{"compound": "marshite (CuI)", "method": "HSE06, corrected for spin-orbit coupling", "calculated least direct gap [eV]": 2.38, "measured": "band gap = 2.95 eV"}
{"compound": "La2ZrS5", "space_group": "Pnma, #62", "system": "r2SCAN-optimized structure", "method": "B3LYP", "calculated least direct gap [eV]": 2.39}
{"compound": "rhombohedral CsGeCl3", "space_group": "R3m", "method": "revPBE+D3", "calculated least direct gap [eV]": 1.96}
{"compound": "CsYZnSe3", "space_group": "Cmcm", "method": "HSE06+D3", "calculated least direct gap [eV]": 3.10, "measured": "optical gap = 2.41 eV (orthorhombic, (010) face)"}
{"compound": "Ba3P3O10Cl", "space_group": "Pca21, #29", "system": "r2SCAN-optimized structure", "method": "G0W0 from r2SCAN, plus r2SCAN's shift by spin-orbit coupling", "calculated least direct gap [eV]": 8.42}
{"compound": "NaCrSi2O6", "space_group": "C2/c", "method": "revTPSS", "calculated least direct gap [eV]": 2.60}
{"compound": "wolframite InNbO4", "method": "HSEsol", "calculated least direct gap [eV]": 5.06}
{"compound": "Sr2Si5N8", "space_group": "Pmn21, #31", "method": "revPBE", "calculated least direct gap [eV]": 3.31, "measured": "optical gap = 4.4 eV (approximate, reflection spectrum)"}